| formula | symmetry | case | theory | result |
|---|---|---|---|---|
| Zr7Sb2N6 | P-3m1 | - | r²SCAN | density 7.06 g/cm³; energy above competing phases 81 meV/atom; cohesive energy 6.52 eV/atom; states at Fermi level 0.32 per eV per atom |
| Cu2As (001) surface | P4/nmm | slab: large | RPBE | adsorption energy of H by RPBE 0.31 eV; adsorption energy of CO by RPBE -0.58 eV; adsorption energy of H less that of CO by RPBE 0.88 eV |
| NbAgKCsS4 | C2/c | - | r2SCAN+rVV10, without spin-orbit coupling, averaged at 300 K, over all directions | mean hole mass 1.97 mₑ |
| Pb2Zr3Sc2B8 | P-3m1 | - | r²SCAN | formation energy -0.8 eV/atom |
| Sc23AgSe24S24 | P1 | - | r²SCAN | magnetic moment 0.0 μB/atom |
| HgCd2F6 | Immm | - | r2SCAN+rVV10 | calculated band gap 2.6 eV |
| ThSrO3 | R3c | - | r²SCAN | calculated band gap 4.3 eV |
| Al16InCu7Ag8S32 | Cm | - | r2SCANh | magnetic moment 0.0 μB/atom |
| AlZnCuK2Te4 | I222 | - | r2SCAN+rVV10 | density 4.59 g/cm³; energy above competing phases 31 meV/atom; cohesive energy 3.13 eV/atom |
| SrTeSe3 | P2_12_12_1 | - | r2SCAN+rVV10 | volume 28 Å³/atom |
| rutile VO2 | - | - | PBEsol | mean surface energy of the equilibrium shape 0.51 J/m²; share of the equilibrium shape on its main form of face 80 %; flatness of the equilibrium shape 1; elongation of the equilibrium shape 2.59; formation energy of a 5 nm particle -2.385 eV per atom |
| TiRhCl6 | C2 | - | r2SCAN+U | largest atomic moment 0.82 μB; magnetisation 0.00 T; lead of parallel spins over the best other order -1 meV per magnetic atom |
| Pa3C2As | P6_3/mmc | - | r²SCAN | mean surface energy of the equilibrium shape 1.64 J/m²; share of the equilibrium shape on its main form of face 44 %; flatness of the equilibrium shape 1; elongation of the equilibrium shape 1.08; sphericity of the equilibrium shape 0.96; formation energy of a 5 nm particle -0.487 eV per atom |
| Sr2SiAs2TeO12 | C2/m | - | a hybrid's calculation of manganese's light (HSE06 ΔSCF on r2SCAN+U's structure, scaled to measurement) | energy of Mn²⁺'s emission 2.57 eV |
| Sc4RbAs2Te3 | P-6m2 | - | r²SCAN | volume 26 Å³/atom |
| CsIr2Si2 | I4/mmm | - | r²SCAN | shear modulus 32.6 GPa; Young's modulus 80.4 GPa |
| Ge2Si5H2 | Cmcm | - | r2SCAN+D4 | volume 18 Å³/atom |
| Sn2AlPt2NiHf3Li | Imm2 | - | PBEsol | shear modulus 76 GPa; Young's modulus 195 GPa |
| RaCu2TiS4 | P3121 | - | r2SCAN+rVV10 | bulk modulus 67 GPa |
| Sc6Nb2C7 | C2 | (101) surface | r²SCAN | work function 3.5 eV |
| CaMg4Bi2Te2 | P-3m1 | - | HSE06 | calculated least direct gap 1.77 eV |
| olivine-type Mg2GeS4 | - | - | r²SCAN | shear modulus 32 GPa; Young's modulus 81 GPa |
| Al5Ag3S9 | Cc | - | r2SCAN+rVV10 | density 3.48 g/cm³; energy above competing phases 55 meV/atom; cohesive energy 4.24 eV/atom |
| AlRuTm2 | P4/mmm | - | r²SCAN | density 9.44 g/cm³; energy above competing phases 45 meV/atom; states at Fermi level 0.38 per eV per atom |